| Crystal | Symmetry | Case | Theory | Result |
|---|---|---|---|---|
| TaBiCaSrO6 | P21 | - | HSE06 | calculated bandgap energy 3.9 eV |
| IrNi3La4 | Imm2 | - | r2SCAN | incompressibility 56 GPa |
| Al2HfGe | I4/mmm | - | PBEsol | incompressibility 116 GPa |
| Lu4Ca3O9(2 0 1) surface | C2/m | - | r2SCAN | surface energy 1.4 J m⁻² |
| ordered In0.25Ga0.75Te | P3 | - | HSE06 | calculated bandgap energy 1.5 eV |
| Bi2NiSm5 | Pbam | - | r2SCAN | shear modulus of elasticity 31 GPa; Young's modulus (Y) 78 GPa |
| Cu4Te2SeCl | I-42m | pH: 0 | a Pourbaix diagram (r2SCAN+rVV10, with tabulated energies of ions and oxides) | Pourbaix decomposition energy at pH 0 and 0 V 0.17 eV per atom; fraction of atoms, not counting oxygen and hydrogen, that pass into solution or the gas phase at pH 0 and a potential of 0 V 12 %; Pilling–Bedworth ratio for the O-containing solids formed at pH 0 and 0 V 0.0 |
| Ga3F8 | Cc | - | r2SCAN | mass density 4.44 g cm⁻³; energy relative to the most stable decomposition products 16 meV/atom; cohesive energy of the solid 4.17 eV per atom |